DFT results

crystal  space group  method  remark  highest zone-center phonon [cm⁻¹]  lab value
beta-Mg2P2O7  C2/m  r2SCAN meta-GGA  without LO-TO splitting  1141  -
K2TeS2  Imm2, no. 44  r2SCAN+rVV10  without LO-TO splitting  290  -
Ca2PbSnSe4  Cmmm  r2SCAN+rVV10  without LO-TO splitting  215  -
NaLiRa2F6  P4/mmm, no. 123  r2SCAN+rVV10  without LO-TO splitting  523  -
PbI2 (lead iodide)  Pnnm, no. 58  r2SCAN+rVV10  without LO-TO splitting  113  PbI2 (P-3m1): highest zone-centre phonon 93.97 cm⁻¹ (film, Raman spectroscopy)
InI (indium(I) iodide)  Cmcm, no. 63  r2SCAN meta-GGA  without LO-TO splitting  82  -
TlAlTe2  I4/mcm, no. 140  r2SCAN+rVV10  without LO-TO splitting  342  -
BiSeBr (bismuth selenobromide)  Pnma, no. 62  r2SCAN+rVV10  without LO-TO splitting  187  BiSeBr (Pnma): highest zone-centre phonon 180 cm⁻¹ (film, Raman)
RbSnBr3 (rubidium tin bromide)  Imma, no. 74  r2SCAN+rVV10  without LO-TO splitting  154  -
VO2(OH) (metavanadic acid)  Cc, no. 9  r2SCAN+rVV10  without LO-TO splitting  3331  -
Ba2CaBr3Cl3  P-62m  r2SCAN+rVV10  without LO-TO splitting  185  -
KLiP2O6  P21/c, no. 14  r2SCAN+rVV10  without LO-TO splitting  1306  -